DFT results

cubic SrRuO<sub>3</sub> in Pm-3m by DFT (r2SCAN) -> cell length a 3.947 Å, mass per unit volume 6.394 g/cc, average nearest-neighbor distance ⟨d<sub>NN</sub>⟩ 2.137 Å; vs lab value: SrRuO3 (orthorhombic, Pnma): density = 6.484 g/cm³
scheelite CaWO<sub>4</sub>, +3% uniaxial deformation along [001], cell otherwise fixed by DFT (r2SCAN) -> average nearest-neighbor distance ⟨d<sub>NN</sub>⟩ 1.913 Å, minimum distance from O to its nearest neighbors 1.800 Å, longest O–neighbour distance in the first coordination sphere 1.800 Å
orthorhombic Fe<sub>7</sub>Ni intermetallic in Pmmm, (001)-plane biaxial strain: -2.25%, cell clamped out of plane by DFT (PBEsol) -> computed energy band gap 0.0 eV
Sc6S2OSe6 in Imm2, -3.6% biaxial strain in the (001) plane, other dimensions held by PET-MAD-S 1.6 (machine-learned potential) -> strain energy per atom 10.86 meV/atom, half-trace of the in-plane stress tensor (compression negative) -1.745 GPa
tetragonal Fe<sub>7</sub>AlN<sub>2</sub> (iron aluminum nitride) in P4/mmm, same cell size and shape as Fe<sub>7</sub>InN<sub>2</sub> by hybrid DFT (HSE06) -> maximum local spin moment 3.043 μB
MgCdZn2S4 in R3m, -1.5% biaxial strain in the (0001) plane by DFT (r2SCAN) -> cell length a 3.878 Å, lattice constant c 39.29 Å, mass per unit volume 3.852 g/cc, average nearest-neighbor distance ⟨d<sub>NN</sub>⟩ 2.364 Å, minimum distance from Zn to its nearest neighbors 2.317 Å, longest Zn–neighbour distance in the first coordination sphere 2.365 Å
trigonal HfMo<sub>2</sub>O<sub>8</sub> (hafnium molybdenum oxide) in P-3m1 by PET-OMAD-S+D3(BJ) (machine-learned potential) (remark: doubtful: the cell is unstable against strain in DFT) -> C11 -4.69 GPa, C12 183.7 GPa, C13 25.87 GPa, C33 26.11 GPa, C44 -162.6 GPa
Mn3FePd4 in P2/m by DFT (PBEsol) -> average distance from the Pd site to its first coordination shell 2.771 Å
triclinic C<sub>6</sub>H<sub>22</sub>Cl<sub>4</sub>N<sub>2</sub>Sn in P-1 by HSE06+D3(BJ) (remark: doubtful: it includes the strain energy of another functional's geometry) -> formation energy from the elements -0.4 eV/atom
trigonal AuAgIn<sub>2</sub> intermetallic in P3m1, under an applied pressure of 3 GPa by DFT (PBEsol) -> average volume per atom 20 Å3/atom
Sr2CuMn3P4 in P-4m2 by PBEsol+DMFT -> largest long-lived d-shell local moment in the paramagnetic state 3.859 μB, largest instantaneous d-shell moment m<sub>inst</sub> 3.950 μB
trigonal Ta2ReS4Se2 in P3m1 by r²SCAN+D3(BJ) -> N(E) within ~0.2 eV of E<sub>F</sub> 0.702 states/eV per atom, maximum local spin moment 0.638 μB
PdAl2Br4Cl2 in I4/mmm by MVS -> computed energy band gap 0.0 eV
trigonal Mg<sub>5</sub>BeS<sub>3</sub>Se<sub>3</sub> in P3m1 by PET-MAD-S 1.6 (machine-learned potential) -> C44 16.29 GPa, ν (Hill average) 0.340, v<sub>L</sub> (polycrystal) 5.386 km/s, isotropic aggregate V<sub>S</sub> 2.655 km/s, Debye temperature (elastic) 311.9 K
tetragonal W<sub>2</sub>AuAl intermetallic in I4/mmm by WC -> computed energy band gap 0.0 eV
hexagonal Zr<sub>3</sub>PtPdNiAl<sub>3</sub> in P-6 by TM -> N(E) within ~0.4 eV of E<sub>F</sub> 0.493 states/eV per atom
orthorhombic La<sub>4</sub>PSbAs<sub>2</sub> in Cmmm, -2.25% (001) biaxial strain by BLYP -> N(E) within ~0.2 eV of E<sub>F</sub> 0.103 states/eV per atom
cubic Mn<sub>7</sub>Fe intermetallic in Fm-3m by PBEsol+SOC -> N(E) within ~0.2 eV of E<sub>F</sub> 1.450 states/eV per atom
La2CoGa8 in P4/mmm by DFT (PBEsol) -> formation energy from the elements -0.5 eV/atom
orthorhombic Co<sub>3</sub>Zn<sub>2</sub>B<sub>2</sub> (cobalt zinc boride) in Cmmm, (100)-layered antiferromagnetic order by DFT (PBEsol) -> net magnetization 0.0 μB/atom
rhombohedral CaTiBr<sub>6</sub> (calcium titanium bromide) in R-3 by hybrid DFT (HSE06) -> computed minimum direct band gap 2.407 eV, median optical transition energy 6.412 eV
BaCaMn4As4 in Pm by PET-OMat-S (machine-learned potential) (remark: not the ground state; without LO-TO splitting) -> highest-frequency Γ mode without LO–TO splitting 268 cm^-1
tetragonal SrAg<sub>2</sub>S<sub>2</sub> (strontium silver sulfide) in I4<sub>1</sub>/amd, uniaxially strained by -0.75% along [100] by SevenNet-0 (machine-learned potential) -> strain energy per atom 0.172 meV/atom, longitudinal stress in uniaxial tension (+) or compression (−) -0.304 GPa
Sr3RuO6 in C2/m, -1% uniaxial strain along [100] by DFT (PBEsol) -> net magnetization 0.2 μB/atom
gray tin (Sn), applied [001]–[110] shear of +1.5% by DFT (r2SCAN) -> average nearest-neighbor distance ⟨d<sub>NN</sub>⟩ 2.837 Å, minimum distance from Sn to its nearest neighbors 2.837 Å, longest Sn–neighbour distance in the first coordination sphere 2.852 Å
monoclinic NaHgS (sodium mercury sulfide) in C2/m by hybrid DFT (HSE06) -> computed minimum direct band gap 2.940 eV, orientationally averaged effective hole mass (harmonic average) 0.806 m_e
monoclinic Sc<sub>6</sub>InBAl<sub>4</sub>N<sub>12</sub> in Cm by DFT (PBEsol) -> orientationally averaged effective hole mass (harmonic average) 0.681 m_e
TaV2Ni6Zn3 in Cmmm by BEEF-vdW -> N(E) within ~0.4 eV of E<sub>F</sub> 0.709 states/eV per atom
triclinic CH<sub>8</sub>N<sub>4</sub>O<sub>4</sub>S in P-1, under an applied pressure of 1 GPa by rVV10 -> average volume per atom 8 Å3/atom
chalcostibite CuSbS<sub>2</sub> in Pnma by hybrid DFT (HSE06) -> computed minimum direct band gap 1.718 eV; vs lab value: smallest direct gap = 1.45 eV (powder, diffuse reflectance)
Zr3PdSi3 in C2/m, +1.5% biaxial strain in the (001) plane by DFT (r2SCAN) -> longest Pd–neighbour distance in the first coordination sphere 2.514 Å, strain along the (001) plane normal -1.082 %
delta-WN in P-6m2, +4.5% shear strain between [0001] and [1-100] by OFR2 -> N(E) within ~0.2 eV of E<sub>F</sub> 0.528 states/eV per atom, Fermi-surface average of v<sub>F</sub> 6.704 10⁵ m/s, strain energy per atom 7.358 meV/atom, shear stress σ<sub>s</sub> 5.022 GPa